Mg₂SO in Cmmm, no. 65, under +3.6% shear between [010] and [100] | PBE0 | calculated smallest direct gap 3.990 eV
Li2ZnSnTe4 in I-42m | r2SCAN | calculated band gap 0.9 eV
Ta₄W in R3̄m, no. 166 | optB86b-vdW | density of states within about 0.2 eV of the Fermi level 1.060 states/eV per atom
MgZn₅S₄Te₂ in P3m1, no. 156 | r2SCAN | calculated smallest direct gap 0.771 eV
ZrAs₂O₆F₂ in P3̄m1, no. 164 | GAM | mean electronic relative permittivity 2.968 | long-wavelength refractive index (mean over directions) 1.723 | birefringence (extraordinary less ordinary index) -0.194
silver fluoborate in Cmcm, no. 63 | LDA | volume 12 Å³ per atom; vs experiment: AgBF4 (Pnma): volume = 12.09 Å³/atom (diffraction)
MgScAu₂ in P4/mmm, no. 123 | PET-MAD-S 1.6 (machine-learned potential) | volume 19 Å³ per atom
calcium carbonate in C2/m, no. 12 | r2SCAN+D3(BJ) | calculated smallest direct gap 5.119 eV
Au₂Ag₃ in C2/m, no. 12 | EAM (force field) | shear modulus (Hill average) 34.19 GPa | Young's modulus (Hill average) 94.23 GPa | Poisson's ratio (Hill average) 0.378 | longitudinal speed of sound in a polycrystal 3.503 km/s | transverse speed of sound in a polycrystal 1.551 km/s | elastic Debye temperature 203.6 K
Hg7Se4Te3 in R3m | r2SCAN (remark: doubtful) | density of states within about 0.4 eV of the Fermi level 0.409 states/eV per atom
YScIn₂N₄ in P4/mmm, no. 123 | rVV10 | volume 13 Å³ per atom
Zr₃Zn in Pm3̄n, no. 223 | LDA | formation energy -0.2 eV per atom